InGa4As2N2Sb (Cm) was studied in SCAN+rVV10 (remark: doubtful: it includes the strain energy of another functional's geometry), where its alloy formation enthalpy from the Cm parent compounds InGa4As4Sb and InGa4N4Sb equals 70.94 meV/atom.
Mg2Si2P3Bi (C2) was studied in r2SCAN+D4, where its average electron effective mass equals 0.31 m_0.
monoclinic AgGaSeTe (Cc, No. 9) (3 GPa) was studied in PBEsol+D3 (remark: doubtful: this method may have relaxed the cell to another structure than the given one), where its computed smallest valence-to-conduction band gap at the same k-point equals 0.716 eV.
orthorhombic VH (Cccm, No. 66) was studied in vdW-DF3-opt2, where its DOS within ~0.2 eV of E_F equals 0.339 states/eV per atom and its average Fermi velocity equals 4.185 10⁵ m/s.
triclinic ordered Al0.5In0.5P0.5As0.25Sb0.25 (P1, No. 1) was studied in HSE, where its E_form equals -0.43 eV atom⁻¹.
Bi2O2S (Pnnm) was studied in GGA-PBEsol (remark: doubtful: this method may have relaxed the cell to another structure than the given one; without LO-TO splitting), where its top zone-centre optical mode equals 518 cm⁻¹.
rocksalt ScS (-1.5% [001] uniaxial strain) was studied in rev-vdW-DF2, where its volume equals 17.2 A^3/atom. In the lab, unstrained ScS (Fm-3m) shows a volume of 17.23 Å³/atom (diffraction).
Within GGA-PBEsol, cubic TiMo7 (Im-3m, No. 229) is found to have a DOS within ~0.2 eV of E_F of 0.503 states/eV per atom.
AuAlS2 (I-42d) was studied in r2SCAN+D3(BJ), where its harmonic mean of the directional hole effective masses equals 0.771 m_0.
Within MACE-MPA-0 (machine-learned potential), orthorhombic ordered RbCuTe0.5Se0.5 (Amm2, No. 38) is found to have an E_form of -0.64 eV atom⁻¹.
orthorhombic Mg2SO (Cmmm, No. 65) ([010], [100] shear strain component = +5.4%) was studied in OFR2, where its computed smallest valence-to-conduction band gap at the same k-point equals 2.381 eV.
Within GGA-PBEsol, trigonal HfVPtS6 (P3m1, No. 156) is found to have a largest atomic spin magnetic moment of 1.433 μB.
Within GGA-PBEsol, ScInN2 (R-3m) is found to have a computed band gap of 1.81 eV.
cubic RbK2P (Fm-3m, No. 225) was studied in HSE, where its computed band gap equals 1.63 eV.
Within HSEsol, Y6Al2N (Fm-3m) (remark: doubtful: the average over energy may be far from the value at the Fermi level itself, and can even change the other way) is found to have a DOS within ~0.2 eV of E_F of 0.677 states/eV per atom.
Within GGA-PBEsol, wurtzite ZnTe (P63mc) (-0.75% uniaxial strain along [11-20]) is found to have a computed smallest valence-to-conduction band gap at the same k-point of 1.243 eV. Experimentally, ZnTe (P63mc) has a band gap of 2.3 eV (nanostructure, micro-photoluminescence of single nanowires at room temperature).